ordered Hf0.5Zr0.5O2 (space group I41/a, tetragonal), uniaxial [001] strain of +2.4%, laterally clamped by GGA-PBEsol => hole eff. mass (directional harmonic avg.) 1.242 mₑ, energy relative to the unstrained structure 5.394 meV/atom, uniaxial stress (tension positive) 6.854 GPa
rock salt NaBr, biaxially strained by -2.4% in the (001) plane by HSE06@PBE => calculated smallest valence-to-conduction band gap at the same k-point 5.418 eV [experimental value: unstrained NaBr (Fm-3m): optical gap = 6.7 eV (lowest absorption peak)]
MnCo6Pt (space group P4/mmm, tetragonal), biaxially strained by +0.75% in the (100) plane by PBE+rVV10L => calculated band gap Eg 0.00 eV
AlNbAs2Br2, two-dimensional (2D) nanosheet by r²SCAN (remark: doubtful) => electron affinity χ 4.97 eV
half-Heusler TiPtGe (space group F-43m), +1% biaxial strain in the (111) plane by HSE (remark: doubtful: it includes the strain energy of another functional's geometry) => energy relative to the unstrained structure 2.383 meV/atom
ordered Ge0.5SiSn0.5C (space group Imm2, orthorhombic), at a pressure of 9 GPa by r²SCAN => average volume per atom 14.2 Å^3/atom
Au3Ni (space group Pm-3m, cubic), in the Pt3Ni lattice by GGA-PBEsol (remark: doubtful) => density of states within about 0.2 eV of the Fermi energy 0.468 states/eV per atom
CuInSSe (space group I212121, orthorhombic) by PBEsol+D3 (remark: doubtful: it includes the strain energy of another functional's geometry) => ΔHf -0.48 eV/atom